First-principles data

When the (100) surface of Cu2Mn3Se4 (P-43m) is calculated with r2SCAN meta-GGA, the VBM depth below vacuum is 5.28 eV.

When Cr2Rb2Se4Zn (P42/nnm) is calculated with r2SCAN+rVV10, the maximum local moment m_max is 3.50 Bohr magnetons, the net magnetization is 0.39 T and the energy of the lowest non-ferromagnetic order relative to the ferromagnetic state is 26 meV per magnetic atom.

We ran r2SCAN+rVV10 on Bi4Ni3S9 (C2/m) and found that its magnetic moment is 0.00 μ_B/atom.

When B2Be2FKO6Sr (P63/m) is measured, the volume is 11.38 Å³/atom (293 K, diffraction). We ran r2SCAN meta-GGA on B2Be2FKO6Sr (P63/m) and found that its atomic volume is 11.4 Å³ per atom.

We ran r2SCAN meta-GGA on MoNaO6Re2 (P63/mcm) and found that its formation enthalpy is -1.54 eV atom⁻¹.

We ran HSE06+D3 on Mn(O2)(OH)2·4H2O (C2/c) and found that its atomic volume is 8.6 Å³ per atom.

We ran r2SCAN meta-GGA on InNbV2 (Fm-3m) and found that its computed minimum vertical gap between the valence and conduction bands is 0.73 eV.

When BiNi2O6Ti (R-3) is calculated with r2SCAN+U+rVV10, the atomic volume is 11.1 Å³ per atom.

We ran r2SCAN meta-GGA on Zr4TaB2 (Pm) and found that its formation enthalpy is -0.38 eV atom⁻¹.

We ran r2SCAN+rVV10 on CoPd7Sb8Y8 (F-43m) and found that its modulus of rigidity is 48 GPa and its elastic modulus (E) is 125 GPa.

We ran r2SCAN meta-GGA on BaCa2F4HMnP (R3m) and found that its computed E_g is 1.65 eV.

When Fe3LiNi3P3Si (P-6m2) is calculated with r2SCAN meta-GGA, the bulk modulus B_0 is 148 GPa.

We ran r2SCAN meta-GGA on Ga3Pd4Y (R3) and found that its density ρ is 9.18 g/cc, its energy above the convex hull of competing phases is 78 meV per atom, its energy of cohesion is 4.36 eV atom⁻¹ and its N(E_F) is 0.27 per eV per atom.

When 3R-Cl2Zr is calculated with diffusion Monte Carlo on cohesion (with LDA's fixed nodes), the cohesive energy E_coh from diffusion quantum Monte Carlo is 4.83 eV atom⁻¹.

We ran r2SCAN+rVV10 on Hg3K5NaPbSn2 (Ama2) and found that its magnetic moment is 0.00 μ_B/atom.

We ran r2SCAN meta-GGA on ScGa4N5 (R3m) and found that its formation enthalpy is -0.74 eV atom⁻¹.

When AgHg2Pu5 (I4/mcm) is calculated with r2SCAN meta-GGA, the formation enthalpy is -0.19 eV atom⁻¹.

We ran r2SCAN meta-GGA on a BiF6KTl(31-1) slab (P21/c) and found that its γ_surf is 0.29 J/m².

When In13P11S3 (Cc) is calculated with HSE06, with r2SCAN's spin-orbit correction, the computed band gap E_g in the photovoltaic cell is 1.52 eV.

When NiS3TeV (P4mm) is calculated with r2SCAN+rVV10, the formation enthalpy is -0.41 eV atom⁻¹.

When MoNi2Se5 (P3m1) is calculated with r2SCAN+rVV10, the density ρ is 6.67 g/cc, the energy above the convex hull of competing phases is 45 meV per atom, the energy of cohesion is 4.13 eV atom⁻¹ and the N(E_F) is 0.36 per eV per atom.

When GeO7RuTe (C2) is calculated with r2SCAN+rVV10, the atomic volume is 10.3 Å³ per atom.

We ran r2SCAN meta-GGA on Pt4Sb4Zr3 (Pc) and found that its atomic volume is 23.2 Å³ per atom.

We ran r2SCAN meta-GGA on Al9Mn2 (Cmcm) and found that its formation enthalpy is -0.15 eV atom⁻¹.

When NbO5V (Cc) is calculated with r2SCAN meta-GGA, the modulus of rigidity is 64 GPa and the elastic modulus (E) is 162 GPa.

We ran r2SCAN meta-GGA on CaMg3Nb5 (P4/nmm) and found that its atomic volume is 21.4 Å³ per atom.

We ran r2SCAN meta-GGA on a B2S3(100) slab (P1) and found that its γ_surf is 0.05 J/m².

When CCr6N3 (R3) (double counting: fixed, bands: r2scan, kelvin: 600) is calculated with r2SCAN+DMFT at 600 K with a fixed double counting, paramagnetic, the DMFT spectral gap in the paramagnetic state is 0.0 eV, the largest screened local moment along one axis from paramagnetic DMFT is 0.55 Bohr magnetons and the largest single-axis instantaneous local moment from dynamical mean-field theory is 2.06 Bohr magnetons.

We ran r2SCAN meta-GGA on Ge3InN5 (P21/c) and found that its atomic volume is 13.4 Å³ per atom.

We ran r2SCAN+rVV10 on F2MoO4Ti (P21/m) and found that its density ρ is 4.27 g/cc, its energy above the convex hull of competing phases is 34 meV per atom and its energy of cohesion is 5.82 eV atom⁻¹.

We ran r2SCAN meta-GGA on LaRhB (C2/m) and found that its atomic volume is 17.1 Å³ per atom.

When Co5Mn2Sn (Cmmm) is calculated with r2SCAN meta-GGA, the bulk modulus B_0 is 179 GPa.